First-principles data

compound, symmetry, case, method, calculated Eg (direct) [eV], measured
CsRhS2 (cesium rhodium sulfide), R-3m, -, DFT-HSE06, 2.276, -
BCaO3, P1, -, DFT-PBEsol, 4.235, -
LiTiRhPb, F-43m, -, DFT-HSE06, 1.967, -
CsK2Br3 (cesium potassium bromide), Immm, at 6 GPa, DFT-r2SCAN, 5.312, -
Cd7HgS8, P3m1, -, DFT-HSE06, 1.679, -
CaSiN2, Cmce, -, r2SCAN0, 4.402, "CaSiN2 (orthorhombic, Pbca): optical gap 4.16 eV (powder, diffuse reflection spectrum)"
Al2BGaP4, Pmm2, -, DFT-r2SCAN, 1.249, -
CdZrSeO6, P312, -, DFT-HSE06, 3.448, -
Br7Ca2ISr2, Cm, -, HSE06+D3(BJ), 5.215, -
Sc2InN3 (scandium indium nitride), P-3m1, "-3.6% biaxial strain in the (0001) plane, other dimensions held", DFT-HSE06, 3.115, -
Hg5SeTe4, R3m, -, LC-ωPBE, 3.795, -
BGaNP, Pmc2_1, -1.2% uniaxial strain along [100], DFT-HSE06, 1.496, -
AsBa2Ga2P3Sr, Cm, -, r2SCAN50+SOC, 2.785, -
Mg4SeTe3, P-4m2, -, HISS, 3.386, -
Mg4Zn3O7 (magnesium zinc oxide), I4/mmm, -4.5% biaxial strain in the (001) plane, DFT (LDA), 3.002, -
Ag2CO3, P21/m, +1.5% shear strain between [001] and [010], vdW-DF, 1.257, -
Sr3Y2O6 (strontium yttrium oxide), I4/mmm, -, rVV10, 2.667, -
Br3ClH3I2Li3, Cm, +1% biaxial strain in the (001) plane, DD-r2SCANH+SOC, 6.844, -
BaS3, P-421m, -, HISS, 2.949, "BaS3 (P-421m): optical gap 2.6 eV (give or take 0.1, at room temperature, from a Tauc plot of transmittance, on a polycrystalline film)"
InAl6P6As, R3m, -, DFT-HSE06, 2.841, -
Ba3Sr3Te2Se4, C2, -, DFT-HSE06, 2.889, -
Cs2LiSb (cesium lithium antimonide), F-43m, -, DD-RSH-CAM, 1.856, -
ScCuO2 (scandium copper oxide), P-42_1m, -, DFT-HSE06, 2.385, "ScCuO2 (3-layer polytype, R-3m): optical gap 3.88 eV (powder, UV-vis absorption spectra)"
Li2CuP (lithium copper phosphide), F-43m, -, DFT-HSE06, 2.499, -